formula & symmetry & system & functional & mean atomic volume [Å3/atom] & measured \\
\hline
Cu$_2$O (copper oxide) & Pn-3m & +1.5% uniaxial strain parallel to [001] & rigid-ion Morse (force field) & 13.0 & unstrained Cu2O (Pn-3m): volume = 12.96 Å³/atom (diffraction) \\
B2 CoAl & - & - & r2SCAN & 11.3 & - \\
zinc-blende GaP & F-43m & - & LDA & 19.6 & volume = 20.24 Å³/atom (diffraction) \\
In$_2$AlSb$_3$ (indium aluminum antimonide) & Imm2 & - & PET-OMAD-S (machine-learned potential) & 32.6 & - \\
intermetallic Ca$_3$La & Pm-3m & - & PET-OMAD-S (machine-learned potential) & 39.4 & - \\
AlGaP$_2$ (aluminum gallium phosphide) & P-4m2 & - & PBE+D3(BJ) & 20.5 & - \\
Al & Fm-3m & at 20 GPa & PBEsol & 13.7 & Al (Fm-3m) at ambient pressure: volume = 16.60 Å³/atom (diffraction) \\
inverse perovskite Sc$_3$InN & - & - & PBEsol & 17.3 & volume = 17.60 Å³/atom (diffraction) \\
intermetallic LaIn$_3$ & Pm-3m & +4.5% uniaxial strain parallel to [110] & PBE+D3(BJ) & 27.0 & - \\
Cd$_2$HgSSe$_2$ & I-4m2 & - & PET-OMat-S (machine-learned potential) & 28.9 & - \\
RuOsAl4 & Cmmm & - & PET-OMAD-S (machine-learned potential) & 13.7 & - \\
fluorite-type PtGa$_2$ & Fm-3m & - & PBEsol & 17.3 & volume = 17.21 Å³/atom (diffraction) \\
rock-salt HfC & - & under 16 GPa pressure & PBE+SOC & 11.8 & - \\
intermetallic RhAgCu$_2$ & P3m1 & - & r2SCAN & 13.6 & - \\
ZrHfC2 & P4/mmm & - & LDA & 12.2 & - \\
intermetallic Pd$_2$AgSn & P-6m2 & - & r²SCAN+rVV10+SOC & 19.2 & - \\
C54-TiSi$_2$ & - & -0.75% uniaxial strain parallel to [010] & LDA & 13.4 & unstrained TiSi2 (Fddd): volume = 14.14 Å³/atom (diffraction) \\
hexagonal TaB$_2$ & - & - & PBEsol & 9.0 & volume = 8.81 Å³/atom (diffraction) \\
wurtzite MgSe & P6$_3$mc & under 3 GPa pressure & PET-OMat-S (machine-learned potential) & 25.4 & - \\
NaAlSi (sodium aluminum silicide) & P4/nmm & -2% equibiaxial strain in (001) & SevenNet-0 (machine-learned potential) & 20.9 & unstrained NaAlSi (P4/nmm): volume = 21.03 Å³/atom (diffraction) \\
zinc-blende BeS & F-43m & +1.6% uniaxial strain parallel to [111] & PET-MAD-S 1.6 (machine-learned potential) & 14.6 & - \\
SrCa$_3$Te$_4$ (strontium calcium telluride) & Pm-3m & - & PBEsol & 32.5 & - \\
fcc Cu & - & +0.8% equibiaxial strain in (001) & GFN1-xTB (tight binding) & 14.0 & unstrained Cu (Fm-3m): volume = 11.58 Å³/atom (diffraction) \\
fcc La & Fm-3m & - & r²SCAN+D4 & 36.7 & volume = 37.13 Å³/atom (diffraction) \\
Zn$_2$SeTe & P-4m2 & -3.6% equibiaxial strain in (001) & PBEsol & 24.3 & - \\
L12 Ni$_3$Ge & Pm-3m & under 12 GPa pressure & r2SCAN & 10.5 & - \\
BaSe$_3$ (barium selenide) & P-42$_1$m & - & PBEsol & 26.9 & volume = 28.15 Å³/atom (diffraction) \\
B2 MgSc & Pm-3m & - & r2SCAN & 23.3 & - \\
BaAlGeH & P3m1 & - & PBEsol & 20.6 & volume = 21.32 Å³/atom (300 K, diffraction) \\
CsSnAs (cesium tin arsenide) & P6$_3$mc & - & LDA & 33.5 & - \\
hexagonal La2O3 & P-3m1 & - & PBEsol+D3(BJ) & 15.6 & La2O3 (Ia-3): volume = 18.62 Å³/atom (diffraction) \\
zinc-blende GaN & - & - & LDA & 11.2 & GaN (P63mc): volume = 11.52 Å³/atom (diffraction) \\